DFT results

Compound & Space group & Functional & Result & experiment \\
\hline
rhombohedral ZnSn(BO$_{3}$)$_{2}$ & R$\bar{3}$ & hybrid DFT (HSE06) & computed least direct gap 5.58 eV; density 5.18 g/cm³; energy above competing phases 32 meV/atom & - \\
orthorhombic Hg$_{2}$Ta$_{2}$O$_{7}$ & Imma & hybrid DFT (HSE06) & computed least direct gap 2.01 eV; computed band gap with spin-orbit coupling 1.98 eV & Hg2Ta2O7 (Fd-3m): band gap 1.8 eV \\
tetragonal K$_{4}$Cu$_{2}$Te$_{2}$S & I$\bar{4}$2m & hybrid DFT (HSE06) & computed least direct gap 1.90 eV & - \\
rhombohedral Cs$_{3}$Ir$_{2}$H$_{9}$ & R$\bar{3}$c & hybrid DFT (HSE06) & computed least direct gap 3.66 eV; computed band gap with spin-orbit coupling 3.58 eV & - \\
tetragonal CuZn$_{2}$GaS$_{4}$ & I$\bar{4}$2m & hybrid DFT (HSE06) & computed least direct gap 2.58 eV; density 4.18 g/cm³; energy above competing phases 2 meV/atom & - \\
monoclinic LaBiO$_{4}$ & P2/c & hybrid DFT (HSE06) & computed least direct gap 2.36 eV; computed band gap with spin-orbit coupling 2.37 eV & - \\
monoclinic SrSi$_{3}$O$_{7}$ & P2$_{1}$ & hybrid DFT (HSE06) & computed least direct gap 6.74 eV; computed band gap with spin-orbit coupling 6.65 eV; density 2.89 g/cm³; energy above competing phases 44 meV/atom & - \\
rhombohedral MgZnTe$_{2}$ & R3m & hybrid DFT (HSE06) & computed least direct gap 2.34 eV; computed band gap with spin-orbit coupling 2.04 eV & - \\
ZnIn2SnSb4 & I-42m & r2SCANh & computed least direct gap 0.49 eV; density 5.65 g/cm³; energy above competing phases 6 meV/atom & - \\
hexagonal MgSc$_{2}$Se$_{4}$ & P6$_{1}$22 & hybrid DFT (HSE06) & computed least direct gap 1.82 eV & MgSc2Se4 (Fd-3m): optical gap 2.3 eV (a weak edge, below a stronger one near 2.8 eV, at 295 K, from a Tauc plot of absorption, on a powder) \\
hexagonal Bi$_{2}$Ge$_{2}$Te$_{5}$ & P$\bar{3}$m1 & hybrid DFT (HSE06) & computed least direct gap 1.03 eV & - \\
hexagonal LaO(NO$_{3}$) & P$\bar{6}$2c & hybrid DFT (HSE06) & computed least direct gap 3.27 eV; computed band gap with spin-orbit coupling 3.13 eV & - \\